Calculated properties

At the HSE06 level, lanthanum cobaltate in R-3c shows a calculated lowest direct bandgap of 2.674 eV. In experiments on it, the band gap is 0.6 eV (rhombohedral distorted perovskite).

According to HSE06+D3(BJ), C2H7N3S2 in P-1 has a heat of formation of -0.03 eV/atom.

At the BEEF-vdW level, Ti2Co2SiGe in Pm (Pm order with 58% unlike pairs) shows an electronic density of states near the Fermi level (within about 0.4 eV) of 0.776 states/eV per atom.

According to r²SCAN+rVV10, Pb2SnS3 in Amm2 (-1% uniaxial strain along [001]) has an average electron effective mass of 0.24 mₑ.